Simulation summary

Compound, Symmetry, Case, lab value, Theory, Remark, Result
In₁₈Ti₃₆N₁₇F, P3̄m1, spin polarisation off, -, r²SCAN, -, calculated E_gap 0.00 eV
Ga₄Cu₄La₃, Immm, -, -, r²SCAN, -, calculated E_gap 0.00 eV
Mg5Ga2, Ibam, -, volume 20.68 Å³/atom (diffraction), r²SCAN, -, volume 20.1 Å3/atom
ordered CuGaTe₀.₅S₁.₅, C2, -, -, HSE06, -, calculated min. direct gap 1.81 eV
Bi₃Sr(111) surface, Pm3̄m, -, -, RPBE, -, ΔE_H (RPBE) 0.59 eV; OH adsorption energy (RPBE) -0.06 eV; ΔE(*H) − ΔE(*OH) (GGA-RPBE) 0.65 eV
ternary skutterudite Co₂Ge₃Se₃, -, -, -, r²SCAN, -, calculated E_gap 0.74 eV
ZnPt₁₀Mn₄Ge, P2/m, -, -, r²SCAN, -, shear modulus 73 GPa; tensile modulus 196 GPa
TiNdGe, P4/nmm, -, -, r²SCAN, -, ρ 6.46 g/cm^3; E_hull (compound itself excluded from the hull) 8 meV/atom; electronic density of states at the Fermi level N(EF) 0.73 per eV per atom
Bi₂Si₂O₇, C2/m, -, -, r²SCAN, -, calculated E_gap 2.74 eV
Al₈Ta₁₂C₃P, R32, spin polarisation off, -, r²SCAN, -, E_f -0.50 eV atom⁻¹
GaCoEr, Pnma, -, -, r²SCAN, 4f moments left out, largest atomic magnetic moment 1.38 μB; magnetization 0.00 T; absolute value of the spin polarization at EF 0.00 %; energy advantage of parallel spin alignment over the best alternative arrangement -87 meV per magnetic atom
Ag₂BaSiTe₄, I222, -, -, r²SCAN, -, volume 32.6 Å3/atom
RuC4O4, Ibam, B on C's site, -, "the study of a defect (r2SCAN+rVV10, against HSE06's band edges, with one trapped carrier's self-interaction removed)", -, ΔEf of the defect at midgap under optimal growth conditions for its formation 1.99 eV
Y2Sc3Rh2, C2/c, -, -, r²SCAN, -, shear modulus 18 GPa; tensile modulus 51 GPa
ZrHf₃BN₃, Pm3̄m, -, -, r²SCAN, -, E_f -1.68 eV atom⁻¹
Ca9Ge5, P63/m, -, -, HSE06, -, calculated E_gap 0.55 eV